First-principles data

Q: What does LAK give for sodium carbide [#187] (remark: doubtful: it includes the strain energy of another functional's geometry)?
A: The ΔE relative to I41/acd is 2304 meV per atom.

Q: What does WC give for Ti3VFe4 [P4/mmm]?
A: The electronic density of states near the Fermi level (within about 0.2 eV) is 0.837 states/eV per atom.

Q: What does r2SCAN give for Ag2Al2STe3 [#1] (ordering with P1 symmetry, 42% of pairs unlike)?
A: The cell volume per atom is 28.0 Å³/atom.

Q: What does r²SCAN+D3(BJ) give for Hf2ZrSe4Te2 [#8] (at 6 GPa)?
A: The maximum distance from Te to its first-shell neighbors is 2.846 Å and the change in cell volume is -12.59 %.

Q: What does B3LYP give for Pb4CdSeTe4 [#139]?
A: The median of the energy distribution of optical transitions is 3.053 eV.

Q: What does r2SCAN give for Rb2GeBr4 [I4/mmm]?
A: The conduction-band effective mass is 0.20 m0.

Task: estimate the PBEsol result for Sn5STe4 [Imm2] (+3% biaxial strain in the (100) plane).
Answer: strain energy per atom 13.05 meV per atom and mean biaxial stress (tension positive) 2.169 GPa

Q: What does r2SCAN give for PbSnMgSe3 [#44]?
A: The mass density is 6.240 g/cm^3, the average distance from each atom to its closest neighbor is 2.834 Å, the lattice constant a is 4.120 Å, the cell length b is 5.987 Å, the lattice constant c is 12.67 Å and the mean Mg-site bond distance (CN = 6) is 2.840 Å.

Q: What does optB88-vdW give for W2TiTe6 [#187]?
A: The electronic density of states near the Fermi level (within about 0.2 eV) is 0.216 states/eV per atom.

Q: What does HLE16 give for GaAl4PSb4 [#160]?
A: The hole eff. mass (directional harmonic avg.) is 0.181 m0.

Q: What does PBEsol+DMFT give for MnPt6Zn [#123]?
A: The largest local d moment surviving at long times in the paramagnet is 3.884 Bohr magnetons and the largest equal-time local magnetic moment of any d shell is 3.999 Bohr magnetons.

Q: What does HSE06 give for La4RuZn3 [Pmm2]?
A: The formation enthalpy is -0.30 eV atom⁻¹.

Q: What does r2SCAN give for lead(II) fluoride [#129]?
A: The cell volume per atom is 15.6 Å³/atom.
Experiment gives PbF2 (Fm-3m) a volume of 17.46 Å³/atom (diffraction).

Q: What does LDA give for TaNb3Fe8 [#160] (spin polarization neglected)?
A: The electronic density of states near the Fermi level (within about 0.4 eV) is 1.525 states/eV per atom.

Q: What does rev-vdW-DF2 give for tungsten telluride [#194]?
A: The cell volume per atom is 26.3 Å³/atom.

Task: estimate the PBEsol result for Ta4N5 [#87] (ε_biax = -2% in the (100) plane).
Answer: cell volume per atom 10.7 Å³/atom